First-principles data

Q: What does DFT-PBEsol give for ordered Hg0.5Zn0.5S in P3m1 (under 2 GPa pressure) (remark: without LO-TO splitting)?
A: The top zone-centre optical mode is 340 1/cm.

Task: estimate the DFT-PBEsol result for ordered Ge0.25Si0.75O2 in C2 (uniaxial strain ε = -1.6% along [100]).
Answer: hole effective mass mh* harmonically averaged over directions 2.422 mₑ

Task: estimate the PBE+U result for TiSn2SiO8 in P3m1.
Answer: conduction-band effective mass 0.77 mₑ

Task: estimate the PBE+D3(BJ) result for alpha-TiNBr in Pmmn ((001) biaxial strain, ε = +0.75%).
Answer: lattice parameter along the a axis 3.372 angstrom, b-axis length 3.954 angstrom, lattice constant c 8.217 angstrom, density 4.297 g/cm^3, ⟨dNN⟩ 2.207 angstrom and minimum distance from Ti to its nearest neighbors 2.009 angstrom
In the lab, TiNBr (Pmmn) shows a = 3.927, b = 3.349, c = 8.332 Å (on the paper's own axes).

Task: estimate the DFT-r2SCAN result for a sheet of SnO (+2.4% uniaxial strain along a shortest lattice vector).
Answer: conduction band minimum below the vacuum level 2.3 eV

Q: What does DFT-PBE give for Sc5GaN6 in C2/m?
A: The calculated Eg (direct) is 0.480 eV.

Task: estimate the DFT-PBEsol result for ZnCdCu4Si2Se8 in Pm.
Answer: conduction-band effective mass 0.08 mₑ

Q: What does DFT-PBEsol give for orthorhombic ZnSiN2 (uniaxial strain ε = -2% along [001])?
A: The lattice parameter along the a axis is 5.265 angstrom, the b-axis length is 6.276 angstrom, the lattice constant c is 4.932 angstrom, the density is 4.951 g/cm^3, the ⟨dNN⟩ is 1.813 angstrom and the minimum distance from Zn to its nearest neighbors is 2.013 angstrom.
Experiment gives ZnSiN2 (Pna21) a = 5.246, b = 6.28, c = 5.022 Å (powder XRD, on the paper's own axes).